Computed values

Calculations on KOH (space group P21/c) with r2SCAN+D4 yield a formation enthalpy of -1.46 eV atom⁻¹. Measurements on KOH (α, P21/m) find a formation enthalpy of -424.72 kJ/mol (298.15 K, solution calorimetry).
With vdW-DF2, we obtain for rutile CrO2 a longitudinal sound speed of 8.80 km/s, a S-wave velocity VS of 4.86 km/s and a Debye temperature (ΘD) of 734 K.
Calculations on CsCl-type TmCd (space group Pm-3m) with HSEsol yield a formation enthalpy of -0.37 eV atom⁻¹.
With revTPSS, we obtain for rock-salt PbSe (space group Fm-3m) (remark: without LO-TO splitting) an ω_max(Γ) of 54 cm^-1. In experiments on it, the zone-centre TO phonon is 44 cm⁻¹ (NaCl type, 77 K).
Calculations on Mn3O4 (space group I41/amd) (on the r2SCAN+U structure) with G0W0@r2SCAN yield a computed Eg of 2.24 eV.
With AM05, we obtain for rock-salt LaP (space group Fm-3m) a lattice parameter a of 5.982 Å. In experiments on it, a = 6.01 Å (rock-salt).
Calculations on rock-salt CrN (space group Fm-3m) with r2SCAN yield a m_spin(Cr) of 2.33 μ_B. In experiments on CrN (Fm-3m), the ordered moment is 2.4 μB (for Cr, in the orthorhombic phase below the Néel point, by neutron diffraction).
Calculations on andradite (Ca3Fe2Si3O12) with optB86b-vdW (remark: in its own antiferromagnetic order) yield a net magnetic moment μ of 0.00 μB/atom.
Calculations on TaCl5 (space group C2/m) with r2SCANh yield a cell volume per atom of 28.8 Å³ per atom. When it is measured, the volume is 26.38 Å³/atom (193 K, diffraction).
Calculations on ReB4 (space group P6_3/mmc) with HSE06+D3 yield a formation enthalpy of -0.24 eV atom⁻¹.
Calculations on LaOBr (space group P4/nmm) with vdW-DF2 yield a lattice parameter a of 4.221 Å and a c of 7.993 Å. Experimentally, it has a = 4.147, c = 7.376 Å (PbFCl type, X-ray diffraction).
With LAK, we obtain for pyrite-type NiS2 (space group Pa-3) an elastic modulus C33 of 152 GPa, an elastic modulus C44 of 58.6 GPa and an elastic modulus C66 of 58.6 GPa.
With HSEsol, we obtain for galenobismutite (PbBi2S4) a computed Eg of 1.44 eV.
With BLYP, we obtain for KH3Se2O6 (space group Pbcn) a lattice parameter a of 16.849 Å, a lattice parameter b of 6.712 Å and a c of 6.738 Å.
Calculations on matlockite-type PbBrF with LDA yield a lattice parameter a of 4.102 Å and a c of 7.382 Å. When PbBrF (P4/nmm) is measured, a = 4.19, c = 7.61 Å (E0_1 type).
With HSE06+D3, we obtain for zircon-type LuVO4 (space group I4_1/amd) a cell volume per atom of 12.5 Å³ per atom. As measured, LuVO4 (I41/amd) has a volume of 12.80 Å³/atom (298 K, diffraction).
With LC-ωPBE, we obtain for NbS2Cl2 (space group C2/m) (on the r2SCAN+rVV10 structure) a computed lowest direct bandgap of 7.47 eV.
With r2SCAN, we obtain for 6H-perovskite Ba3MgSb2O9 (on the r2SCAN+D4 structure) an optical permittivity ε_opt of 3.70.
With rVV10, we obtain for A15 Nb3Pb a cell volume per atom of 19.8 Å³ per atom. Measurements on it find a volume of 18.30 Å³/atom (diffraction).
Calculations on RbClO3 (space group R3m) with RPBE (remark: it relaxed far from the starting structure; the highest polar mode's) yield a zone-centre transverse optical phonon frequency of 896 cm^-1.
Calculations on double perovskite Cs2TlAgBr6 with revPBE+D3 yield a formation enthalpy of -1.04 eV atom⁻¹.
Calculations on CeRu4P12 (space group Im-3) with r2SCAN+rVV10 yield a formation enthalpy of -0.79 eV atom⁻¹.
With PBE+D3, we obtain for Ta4AlC3 (space group P63/mmc) an isotropic shear modulus of 161 GPa, an effective isotropic Young modulus Y of 397 GPa, an orientation-averaged Poisson's ratio of 0.235, an elastic modulus C11 of 461 GPa, an elastic modulus C12 of 159 GPa and an elastic modulus C13 of 155 GPa. When it is measured, the shear modulus is 132 GPa, the Young's modulus is 324 GPa (β, 413 MAX phase) and the Poisson's ratio is 0.23 (β).
Calculations on AgVO2(IO3)2 (space group Pccn) with HSE06 yield a lattice parameter a of 10.619 Å, a lattice parameter b of 18.789 Å and a c of 14.126 Å.